orthorhombic scandium oxide in Pbca, +1.2% biaxial strain in the (100) plane
functional: HSE06 hybrid DFT
a-axis length: 5.278 Å
b-axis length: 5.618 Å
unit-cell parameter c: 15.65 Å
calculated density: 3.949 g/cm³
mean NN distance: 2.060 Å
minimum first-shell coordination distance d_min of O: 2.053 Å
experiment: unstrained Sc2O3 (body-centred cubic, Ia-3): density = 3.864 g/cm³

orthorhombic Ba2Pd3O5 in Cmmm, at 20 GPa
functional: r2SCAN meta-GGA
a-axis length: 4.007 Å
b-axis length: 20.22 Å
unit-cell parameter c: 3.348 Å
calculated density: 8.249 g/cm³
mean NN distance: 2.108 Å
minimum first-shell coordination distance d_min of O: 1.972 Å

orthorhombic ScZrNO2 in I212121, at 8 GPa
functional: HSE06 hybrid DFT
a-axis length: 5.331 Å
b-axis length: 5.629 Å
unit-cell parameter c: 7.975 Å
calculated density: 5.056 g/cm³
mean NN distance: 2.048 Å
mean bond length between the Sc site and its 5 nearest neighbours: 2.141 Å

trigonal HfV8Mo2W in P3m1, at 2.5 GPa
functional: r2SCAN meta-GGA
a-axis length: 4.990 Å
unit-cell parameter c: 8.042 Å
calculated density: 9.211 g/cm³
mean NN distance: 2.595 Å
minimum first-shell coordination distance d_min of V: 2.442 Å
longest center-to-vertex distance in the V coordination polyhedron: 2.940 Å

orthorhombic WTiMo2S8 in Imm2, +1.6% uniaxial strain along [001]
functional: r²SCAN+D3(BJ)
a-axis length: 3.182 Å
b-axis length: 24.32 Å
unit-cell parameter c: 5.669 Å
calculated density: 5.149 g/cm³
mean NN distance: 2.401 Å
minimum first-shell coordination distance d_min of Mo: 2.405 Å

orthorhombic MnCoNi6 in Pmm2, +1.5% uniaxial strain along [001]
functional: DFT (PBEsol)
a-axis length: 3.998 Å
b-axis length: 4.907 Å
unit-cell parameter c: 4.353 Å
calculated density: 9.063 g/cm³
mean NN distance: 2.430 Å
minimum first-shell coordination distance d_min of Co: 2.443 Å

monoclinic La2TaNbO8 in C2, -0.8% biaxial strain in the (100) plane
functional: HSE06 hybrid DFT
a-axis length: 7.237 Å
b-axis length: 11.39 Å
unit-cell parameter c: 5.119 Å
calculated density: 6.903 g/cm³
mean NN distance: 1.974 Å
minimum first-shell coordination distance d_min of O: 1.838 Å

orthorhombic Co4PtPdNi2 in Cmmm, at 10 GPa
functional: DFT (PBEsol)
a-axis length: 5.064 Å
b-axis length: 10.04 Å
unit-cell parameter c: 3.531 Å
calculated density: 12.11 g/cm³
mean NN distance: 2.396 Å
mean bond length between the Co site and its 12 nearest neighbours: 2.514 Å

monoclinic Sn2SiSe3S in Cm, Cm order with 56% unlike pairs
functional: r2SCAN meta-GGA
a-axis length: 9.898 Å
b-axis length: 7.778 Å
unit-cell parameter c: 6.258 Å
calculated density: 4.165 g/cm³
mean NN distance: 2.353 Å

PdSBr in C2/m
functional: r²SCAN+rVV10
a-axis length: 12.91 Å
b-axis length: 3.437 Å
unit-cell parameter c: 7.118 Å
calculated density: 5.292 g/cm³
mean NN distance: 2.295 Å
angle β between the conventional lattice vectors a and c: 119.8 deg

rhombohedral Ti2Ag5 in R-3m
functional: r2SCAN meta-GGA
a-axis length: 2.924 Å
unit-cell parameter c: 49.14 Å
calculated density: 8.696 g/cm³
mean NN distance: 2.860 Å
minimum first-shell coordination distance d_min of Ti: 2.761 Å
longest center-to-vertex distance in the Ti coordination polyhedron: 2.924 Å

hexagonal Hf4AuGeC2 in P-6m2, -3% biaxial strain in the (0001) plane
functional: r2SCAN meta-GGA
a-axis length: 3.194 Å
unit-cell parameter c: 14.03 Å
calculated density: 13.50 g/cm³
mean NN distance: 2.406 Å
minimum first-shell coordination distance d_min of C: 2.242 Å
longest center-to-vertex distance in the C coordination polyhedron: 2.252 Å

MgHg2ZnTe4 in P-4m2, -1% uniaxial strain along [001]
functional: HSE06 hybrid DFT
a-axis length: 4.567 Å
unit-cell parameter c: 12.73 Å
calculated density: 6.263 g/cm³
mean NN distance: 2.761 Å
minimum first-shell coordination distance d_min of Hg: 2.829 Å
longest center-to-vertex distance in the Hg coordination polyhedron: 2.831 Å

MnCo4Al5 in P4/mmm
functional: DFT (PBEsol)
a-axis length: 2.820 Å
unit-cell parameter c: 14.45 Å
calculated density: 6.151 g/cm³
mean NN distance: 2.453 Å
minimum first-shell coordination distance d_min of Al: 2.442 Å
longest center-to-vertex distance in the Al coordination polyhedron: 3.149 Å

Zr5Te4 in I4/m, -3% biaxial strain in the (001) plane
functional: r2SCAN meta-GGA
a-axis length: 10.53 Å
unit-cell parameter c: 3.973 Å
calculated density: 7.280 g/cm³
mean NN distance: 2.913 Å
minimum first-shell coordination distance d_min of Zr: 2.898 Å
longest center-to-vertex distance in the Zr coordination polyhedron: 3.141 Å
experiment: unstrained Zr5Te4 (I4/m): a = 10.766, c = 3.842 Å (293 K, diffraction)

ZnWN2 in P63mc, at 5 GPa
functional: r2SCAN meta-GGA
a-axis length: 2.904 Å
unit-cell parameter c: 11.43 Å
calculated density: 11.03 g/cm³
mean NN distance: 1.981 Å
minimum first-shell coordination distance d_min of W: 2.072 Å
longest center-to-vertex distance in the W coordination polyhedron: 2.148 Å

YLu2Sc3Pd6 in Immm, +1% uniaxial strain along [001]
functional: r2SCAN meta-GGA
a-axis length: 4.751 Å
b-axis length: 6.721 Å
unit-cell parameter c: 14.46 Å
calculated density: 8.716 g/cm³
mean NN distance: 2.892 Å
minimum first-shell coordination distance d_min of Y: 2.943 Å

orthorhombic La2Cu2O5 in Pbam, -2.4% biaxial strain in the (001) plane
functional: r2SCAN meta-GGA
a-axis length: 5.307 Å
b-axis length: 10.25 Å
unit-cell parameter c: 3.957 Å
calculated density: 7.482 g/cm³
mean NN distance: 2.023 Å
minimum first-shell coordination distance d_min of Cu: 1.869 Å
experiment: La2Cu2O5 (Pbam): a = 5.546, b = 10.472, c = 3.88 Å (296 K, diffraction, on the paper's own axes)

MoMnIrGe in F-43m
functional: r2SCAN meta-GGA
remark: doubtful
a-axis length: 6.080 Å
calculated density: 12.29 g/cm³
mean NN distance: 2.633 Å

LiIr2AgO6 in R3
functional: DFT (PBEsol)
a-axis length: 5.290 Å
unit-cell parameter c: 13.07 Å
calculated density: 9.359 g/cm³
mean NN distance: 1.980 Å
minimum first-shell coordination distance d_min of O: 1.964 Å
longest center-to-vertex distance in the O coordination polyhedron: 2.097 Å

tetragonal ZrNbSi2Bi2 in P4mm, +1.2% uniaxial strain along [001]
functional: r2SCAN meta-GGA
a-axis length: 3.757 Å
unit-cell parameter c: 8.784 Å
calculated density: 8.817 g/cm³
mean NN distance: 2.793 Å
minimum first-shell coordination distance d_min of Si: 2.656 Å
longest center-to-vertex distance in the Si coordination polyhedron: 2.814 Å

orthorhombic aluminum tetraoxycarbide in Cmc21, -1% biaxial strain in the (001) plane
functional: HSE06 hybrid DFT
a-axis length: 5.676 Å
b-axis length: 8.466 Å
unit-cell parameter c: 9.173 Å
calculated density: 2.771 g/cm³
mean NN distance: 1.793 Å
minimum first-shell coordination distance d_min of C: 1.890 Å
experiment: Al4CO4 (Cmc21): a = 5.76, b = 8.537, c = 9.121 Å (diffraction, on the paper's own axes)

monoclinic Pb3SnTeSSe2 in C2/m
functional: r2SCAN meta-GGA
a-axis length: 28.78 Å
b-axis length: 4.373 Å
unit-cell parameter c: 7.534 Å
calculated density: 7.445 g/cm³
mean NN distance: 3.048 Å
angle β between the conventional lattice vectors a and c: 95.31 deg

orthorhombic iodine in Cmce
functional: rev-vdW-DF2
a-axis length: 7.331 Å
b-axis length: 4.514 Å
unit-cell parameter c: 9.705 Å
calculated density: 5.249 g/cm³
mean NN distance: 2.832 Å
experiment: a = 7.159, b = 4.691, c = 9.801 Å (100 K, diffraction, on the paper's own axes), density = 4.93 g/cm³ (rhombic)